DFT (PBE) run on ErRhBe in Pnma finished: density = 9.38 g/cm³, energy above competing phases = 38 meV/atom, states at Fermi level = 0.58 per eV per atom
DD-r2SCANH with spin-orbit coupling run on YLuCl6 in Cc finished: theoretical band gap = 7.95 eV
DFT (r2SCAN) run on V3Ag2PoS6 in P-62m finished: density = 5.78 g/cm³, energy above competing phases = -20 meV/atom, cohesive energy = 4.14 eV/atom
an optimally tuned hybrid with spin-orbit coupling run on α-CdSO4 in Pmn21 finished: theoretical band gap = 6.94 eV
DFT (r2SCAN) run on MnN2 in C222 finished: theoretical band gap = 0.84 eV
DFT (r2SCAN) run on TaTlK2S4 in I-42m finished: formation energy = -1.25 eV/atom
DFT (PBE) run on NiCo3LaB4 in P2 finished: volume = 10.8 Å³/atom
r2SCAN+rVV10 run on RuFe2Cl6 in C2/m finished: volume = 20.5 Å³/atom
DFT (r2SCAN) run on NiK2As2 in Cmcm finished: density = 3.73 g/cm³, energy above competing phases = 182 meV/atom, cohesive energy = 2.77 eV/atom, states at Fermi level = 0.43 per eV per atom
DD-r2SCANH with spin-orbit coupling run on Hg3Te2Br2 in I2_13 finished: excess of the least direct gap over the band gap by DD-r2SCANH = 0.02 eV
DFT (r2SCAN) run on SnMgP2 in P4_12_12 finished: formation energy = -0.35 eV/atom
PBE with spin-orbit coupling, by independent particles and with the shift to G0W0's gap, where absorption reaches 1 per μm run on Cs2NaIrF6 in Fm-3m, gap: G0W0, wavelength: 589, thickness: 500 finished: photon energy at which absorption reaches 1 per μm with spin-orbit coupling = 6.56 eV
DFT (PBE) run on LiRuGa2 in Fm-3m finished: volume = 13.9 Å³/atom [measured: volume = 14.03 Å³/atom (diffraction)]
r2SCAN+rVV10 run on K3AuGe4 in Pmmn finished: formation energy = -0.30 eV/atom
DFT (r2SCAN) run on Al8Fe4Mn in I-42m finished: density = 4.73 g/cm³, energy above competing phases = 37 meV/atom, cohesive energy = 4.12 eV/atom, states at Fermi level = 0.46 per eV per atom
DFT (r2SCAN) run on ZnTe in F-43m finished: density = 5.60 g/cm³, energy above competing phases = -403 meV/atom, cohesive energy = 2.43 eV/atom [measured: density = 5.636 g/cm³ (cubic, single crystal, 298 K), cohesive energy = 107 kcal/mol]
DFT (r2SCAN) run on HgK2Te in Fm-3m finished: formation energy = -0.92 eV/atom
an optimally tuned hybrid (PBE-based, with a spin-orbit correction) run on SnHfBa2O6 in Fm-3m finished: theoretical excess of the least direct gap over the band gap, by the optimally tuned hybrid = 0.00 eV
DFT (r2SCAN) run on Pt2YLiP2 in P-3m1 finished: density = 9.42 g/cm³, energy above competing phases = 62 meV/atom, cohesive energy = 5.07 eV/atom, states at Fermi level = 0.32 per eV per atom
DFT (r2SCAN) run on KCN in Cc finished: density = 1.60 g/cm³, energy above competing phases = 123 meV/atom, cohesive energy = 4.79 eV/atom [measured: KCN (Fm-3m): density = 1520 kg/m³ (289 K)]
hybrid DFT (HSE06) run on MnCs2S2 in Ibam finished: theoretical least direct gap = 3.75 eV
DFT (r2SCAN) run on In2CoCa in Cmcm, spin polarisation off finished: theoretical band gap = 0.00 eV
PBEsol, Reuss's bound at 300 K run on ZrHfN3 in C2/m finished: Reuss bulk modulus at 300 K by PBEsol = 207 GPa
DFT (r2SCAN) run on TiC in P63/mmc finished: magnetic moment = 0.00 μB/atom